| Formula | Space group | Theory | Volume [Å³ per atom] | experiment |
|---|---|---|---|---|
| rhombohedral zinc(II) oxide (ZnO) | R-3, #148 | HSE | 14 | ZnO (P63mc): volume = 11.90 Å³/atom (293 K, diffraction) |
| rhombohedral RhNiO3 | R3c, #161 | r²SCAN | 10 | - |